We ran r²SCAN+rVV10 on tetragonal TlCu₂SiSe₄ [#121] and found that its volume is 22.8 Å³ per atom.
When tetragonal Ba₂SrCaF₈ (barium strontium calcium fluoride) [#139] is calculated with SCAN, the formation energy is -4.19 eV per atom.
When orthorhombic Ga₂Sn₂S₅ (gallium tin sulfide) [#33] is calculated with derived from HSE06, and from the study of doping limits (r²SCAN, against HSE06's band edges), the span between the two doping limits is 1.31 eV.
When a monoclinic intermetallic Ti₆Ru₆OsAl(001) slab [#12] is calculated with r²SCAN, the surface energy is 3.05 J/m².
When tetragonal LiMgMn₂Te₄ (lithium magnesium manganese telluride) [#82] is calculated with r²SCAN, the bulk modulus is 32 GPa.
When monoclinic Ca₂ErTaO₆ (calcium erbium tantalum oxide) [#7] is calculated with r²SCAN, the formation energy is -3.48 eV per atom.
When NiPt [Pm] is calculated with r²SCAN (remark: the magnetic order is undecided), the net magnetic moment is 0.59 μB per atom. Experiment gives Ni0.5Pt0.5 (alloy, Fm-3m) a saturation moment per atom of 0.22 μB (average moment per atom).
We ran r²SCAN on tetragonal intermetallic Ca₂PaRu₂ [#139] and found that its calculated band gap is 0.00 eV.
When rhombohedral CuNbO₃ (copper niobium oxide) [#161] is calculated with r²SCAN, the net magnetic moment is 0.00 μB per atom.
We ran r²SCAN on the (01-12) surface of Hf2TiC3 [P-3m1] and found that its work function is 4.26 eV.
When monoclinic Co₇Ge₂ (cobalt germanide) [#12] is calculated with r²SCAN, the shear modulus is 57 GPa and the Young's modulus is 156 GPa.
We ran r²SCAN+rVV10 on a rhombohedral bismuth(III) telluride(0001) slab [#166] and found that its surface energy is 0.15 J/m².
We ran r²SCANh on monoclinic BaAg₇FeV₇F₄₈ [#12] (remark: the magnetic order is undecided) and found that its largest atomic moment is 3.37 μB and its magnetisation is 0.05 T.
We ran r²SCAN on Re3CO [P-3m1] and found that its formation energy is -0.53 eV per atom.
When TiV4MoO9 [P-1] is calculated with HSE, the largest atomic moment is 1.96 μB and the magnetisation is 0.00 T.
When rhombohedral HfW₆O₁₂ (hafnium tungsten oxide) [#148] is calculated with r²SCAN, the formation energy is -2.14 eV per atom.
When trigonal La₁₃Nd₆O₂₈ (lanthanum neodymium oxide) [#164] is calculated with r²SCAN, the bulk modulus is 121 GPa.
When trigonal CsHf₂PTe₂ [#164] is calculated with r²SCAN+rVV10, the density is 7.91 g/cm³, the cohesive energy is 4.99 eV/atom and the states at Fermi level is 0.24 per eV per atom.
When cubic intermetallic YBe₂ [#227] is calculated with r²SCAN, the bulk modulus is 75 GPa.
When BaCuAs [P63/mmc] is calculated with r²SCAN+rVV10, the volume is 24.7 Å³ per atom.
We ran r²SCAN+rVV10 on CsHf10RhZn3Bi4 [P4mm] and found that its net magnetic moment is 0.00 μB per atom.
We ran r²SCAN on a triclinic Tl₂GeO₃(001) slab [#2] and found that its surface energy is 0.25 J/m².
When orthorhombic Cd₆Zn(SH)S₆Cl [#31] is calculated with HSE, the calculated least direct gap is 2.44 eV and the calculated band gap with spin-orbit coupling is 2.43 eV.
We ran r²SCAN+rVV10 on tetragonal LaBi₂O₄I [#123] and found that its bulk modulus is 71 GPa.